| crystal | symmetry | system | method | remark | result | observed |
|---|---|---|---|---|---|---|
| siderite (FeCO3) | R-3c | - | PBE0 | - | heat of formation -1.57 eV/atom | formation enthalpy -740.6 kJ/mol (298 K) |
| In(OH)3 | R-3 | - | DFT-PBEsol | - | cell length a 11.227 angstrom; cell length c 6.812 angstrom | - |
| rock-salt MnO | - | r2SCAN+U relaxed structure | RPA | - | energy of cohesion 4.44 eV/atom | cohesive energy 219 kcal/mol (six-coordinate structure) |
| HfNiSn half-Heusler | - | - | PET-OMat (a learned potential that was trained on PBE), at its own relaxed structure and not DFT's | - | volume 18.9 Å3/atom | volume 18.77 Å³/atom (diffraction) |
| orthorhombic Ag2SO4 | Fddd | on the r2SCAN structure | RPA | - | heat of formation -0.96 eV/atom | formation enthalpy -716 kJ/mol, or -1.06 eV/atom (298.15 K, evaluated thermochemical table) |
| AlB2-type LuB2 | - | - | MS2 | - | heat of formation -0.70 eV/atom | - |
| c-Zr3N4 | I-43d | on the r2SCAN structure | r2SCANh | - | calculated electronic band gap 1.59 eV | band gap 1.6 eV (cubic (c-Zr3N4)) |
| FeCr2O4 | Fd-3m | - | PBE+D3 | D3 may have made this false | stiffness matrix element C33 244 GPa; stiffness matrix element C44 71.5 GPa; stiffness matrix element C66 71.5 GPa | C44 116.7 GPa (chromite, single crystal, 298 K) |
| delta-TaN | Fm-3m | - | DFT (r2SCAN) | - | energy of cohesion 7.30 eV/atom | TaN (hexagonal, P-62m): cohesive energy 7.8 eV per atom (atomization enthalpy at 298 K, thermochemical cycle) |
| B1 LaSb | - | - | r2SCAN+D4 | - | calculated electronic band gap 0.00 eV | band gap 0 eV (NaCl type, a metal, no gap) |
| GaSb | - | - | r2SCAN+D4 | - | incompressibility 56 GPa | bulk modulus 57 GPa (zincblende) |
| NdPO4 | P21/c | - | B3LYP | - | isotropic modulus of rigidity 56.9 GPa; isotropic Young's modulus 147 GPa; isotropic transverse contraction ratio 0.289; stiffness matrix element C11 241 GPa; stiffness matrix element C12 70.1 GPa; stiffness matrix element C13 76.4 GPa | shear modulus 63 GPa (polycrystal), Young's modulus 164 GPa (polycrystal) |
| A15 Nb3Al | - | - | rVV10 | - | cell length a 5.225 angstrom | a = 5.187 Å (experimental column of Table I) |
| rutile FeF2 | P42/mnm | - | r2SCAN+rVV10 | - | stiffness matrix element C33 191 GPa; stiffness matrix element C44 36.2 GPa; stiffness matrix element C66 84.5 GPa | C33 173.2 GPa (298 K) |
| FeSi-type MnSi | - | - | PBE0 | - | net magnetic moment μ 0.01 μB per atom | saturation moment per atom 0.2 μB (magnetization measurement) |
| hcp Re | P63/mmc | - | vdW-DF-cx | - | cell length a 2.756 angstrom; cell length c 4.446 angstrom | a = 2.76, c = 4.45 Å |